Calculated properties

Task: estimate the GLLB-SC result for W2Se3Te in P3m1, trigonal.
Answer: theoretical E_g^dir 1.479 eV

Task: estimate the WC result for alpha-CdSO4 (+3% biaxial (001) strain at constant perpendicular cell length).
Answer: theoretical E_g^dir 2.710 eV

Task: estimate the PBEsol result for rutile GeO2 in P4_2/mnm, tetragonal (+2% axial strain along [100] at fixed cross-section).
Answer: theoretical E_g^dir 1.383 eV
When unstrained GeO2 (rutile, P42/mnm) is measured, the band gap is 4.68 eV (10 K, optical absorption).

Q: What does HSE06 give for Ga2S3 in R-3c, rhombohedral?
A: The theoretical E_g^dir is 1.493 eV.
In the lab, Ga2S3 (Cc) shows a band gap of 3.4 eV.

Task: estimate the GW (G0W0@PBE) result for AlBN2 in Amm2, orthorhombic.
Answer: theoretical E_g^dir 4.228 eV

Q: What does PBE0@PBE give for Al4GaAs5 in Imm2, orthorhombic?
A: The theoretical E_g^dir is 2.744 eV.

Task: estimate the PBE result for TiSi2O6 in C2.
Answer: theoretical E_g^dir 4.365 eV

Q: What does PBEsol give for TlRbBr4 in P2_1/c, monoclinic?
A: The theoretical E_g^dir is 1.113 eV.

Q: What does HSE06@PBE give for ZrSnO3 in Pm-3m, cubic (fixed PbZrO3 cell)?
A: The theoretical E_g^dir is 2.749 eV.

Task: estimate the LDA result for α-In2CdSe4 ((001) plane strained biaxially by +0.5%).
Answer: theoretical E_g^dir 0.742 eV
As measured, unstrained In2CdSe4 (α, P-42m) has a smallest direct gap of 1.73 eV (absorption edge).

Task: estimate the PBE0 result for Li2SbNbO6 in R-3, rhombohedral.
Answer: theoretical E_g^dir 5.695 eV

Task: estimate the GW (G0W0@PBE) result for zinc-blende GaN in F-43m (at 4.5 GPa).
Answer: theoretical E_g^dir 2.654 eV
Experiment gives GaN (zincblende, F-43m) at ambient pressure a band gap of 3.3 eV (0 K).

Q: What does HSE06 give for Ge7Si3 in R3m, rhombohedral ((0001) plane strained biaxially by -3%)?
A: The theoretical E_g^dir is 1.348 eV.

Task: estimate the HSE06 result for MoWSe4 in P-6m2, hexagonal ((0001) plane strained biaxially by +3.6%).
Answer: theoretical E_g^dir 1.451 eV
Experiment gives unstrained MoWSe4 (alloy, P63/mmc) a smallest direct gap of 1.6 eV (80 K, reflectance).

Q: What does PBE+D3(BJ) give for Al7P3As4 in C2, monoclinic?
A: The theoretical E_g^dir is 1.703 eV.

Q: What does HSE06@PBE give for Sn3GeO8 in Pmmm?
A: The theoretical E_g^dir is 2.608 eV.

Q: What does LDA give for a sheet of InSbSe3?
A: The theoretical E_g^dir is 1.230 eV.

Q: What does r2SCAN give for Ge5SiN8 in Pm, monoclinic?
A: The theoretical E_g^dir is 3.006 eV.

Q: What does PBE+D3(BJ) give for GaAs?
A: The theoretical E_g^dir is 0.416 eV.
Experimentally, it has a band gap of 1.42 eV (298 K, direct).

Task: estimate the r2SCAN+rVV10 result for tetragonal HfO2.
Answer: theoretical E_g^dir 5.343 eV
In the lab, HfO2 (monoclinic, P21/c) shows a smallest direct gap of 5.61 eV (powder, 300 K, diffuse reflectance).

Q: What does r2SCAN+rVV10 give for SnGe3Se2Te2 in Pm, monoclinic?
A: The theoretical E_g^dir is 0.709 eV.

Task: estimate the vdW-DF result for BiYLi2S4 in C2/m, monoclinic.
Answer: theoretical E_g^dir 2.499 eV

Q: What does PBEsol give for NbTaO5 in P2/m, monoclinic (external pressure of 20 GPa)?
A: The theoretical E_g^dir is 2.882 eV.

Q: What does HSE06@PBE give for Ru4GeSi3 in R3 (+2.4% uniaxial strain along [0001], other dimensions held) (remark: doubtful: the step to a band edge, which was taken from another method's bands, may not hold here)?
A: The theoretical E_g^dir is 0.353 eV.

Q: What does rev-vdW-DF2 give for LiF in I4/mmm, tetragonal?
A: The theoretical E_g^dir is 6.922 eV.
Experiment gives LiF (Fm-3m) a band gap of 14.2 eV.

Q: What does rSCAN give for ZrGe3O8 in Pm, monoclinic?
A: The theoretical E_g^dir is 4.021 eV.

Q: What does LDA (VWN) give for PbSb2Te4 in R-3m (remark: doubtful: the gap is so narrow that the bands may be crossed or inverted)?
A: The theoretical E_g^dir is 0.132 eV.

Q: What does LDA give for Cd2SeTe in P3m1 (remark: doubtful: the gap is so narrow that the bands may be crossed or inverted)?
A: The theoretical E_g^dir is 0.103 eV.

Task: estimate the GW (G0W0@PBE) result for Al5YN6 in P-3m1, trigonal.
Answer: theoretical E_g^dir 2.123 eV

Q: What does HSE06@PBE give for Al2LuLaO6 in I-42m, tetragonal (external pressure of 12 GPa)?
A: The theoretical E_g^dir is 5.657 eV.

Q: What does HSE06 give for Mo2SSe2Te in P3m1?
A: The theoretical E_g^dir is 1.230 eV.

Q: What does PBEsol give for Ba2F3Cl in R3m?
A: The theoretical E_g^dir is 5.974 eV.